HSE06 gives SrCF (space group C2/m, monoclinic) a theoretical least direct gap of 5.20 eV and a theoretical band gap with spin-orbit coupling of 5.01 eV. GW (G0W0@r2SCAN) predicts that La2ZnSe4 (space group Fd-3m, cubic) has a theoretical least direct gap of 1.33 eV, a quasiparticle weight at valence top of 0.75, a quasiparticle weight at conduction bottom of 0.78, a theoretical band gap with spin-orbit coupling of 1.21 eV and a theoretical least direct gap with spin-orbit coupling of 1.21 eV. As measured, La2ZnSe4 (phase not stated) has a band gap of 1.86 eV. HSE06 predicts that BiCu6O8 (space group Fm-3m, cubic) has a theoretical least direct gap of 1.10 eV. HSE06 predicts that Ti3RuSe6 (space group R-3) has a theoretical least direct gap of 0.26 eV. HSE06 gives Ca3NiMnO6 (space group R-3c, rhombohedral) a theoretical least direct gap of 4.22 eV. r2SCAN predicts that Tc2O2F3 (space group C2/c, monoclinic) has a theoretical least direct gap of 0.58 eV. HSE06 predicts that Rb2CuVS4 (space group Fddd, orthorhombic) has a theoretical least direct gap of 2.59 eV and a theoretical band gap with spin-orbit coupling of 2.32 eV. r2SCAN+rVV10 gives FrAuO2 (space group Cmcm, orthorhombic) a theoretical least direct gap of 2.25 eV, a theoretical band gap with spin-orbit coupling of 1.98 eV and a theoretical least direct gap with spin-orbit coupling of 2.27 eV. HSE06 gives Na2TlCeBr6 (space group R3, rhombohedral) a theoretical least direct gap of 4.56 eV. HSE06 predicts that RbTl2In3F12 (space group R-3m, rhombohedral) has a theoretical least direct gap of 5.28 eV, a theoretical band gap with spin-orbit coupling of 5.15 eV and a theoretical least direct gap with spin-orbit coupling of 5.24 eV. HSE06 predicts that Ga2Te5 (space group Cc, monoclinic) has a theoretical least direct gap of 1.34 eV and a theoretical band gap with spin-orbit coupling of 1.15 eV. In the lab, Ga2Te5 (I4/m) shows a smallest direct gap of 1.36 eV (film, optical absorption corrected for scattering). HSE06 predicts that Ca3WO6 (space group R-3, rhombohedral) has a theoretical least direct gap of 4.90 eV, a theoretical band gap with spin-orbit coupling of 4.83 eV and a theoretical least direct gap with spin-orbit coupling of 4.83 eV. In experiments on Ca3WO6 (P21/c), the band gap is 3.6 eV (powder, diffuse reflectance).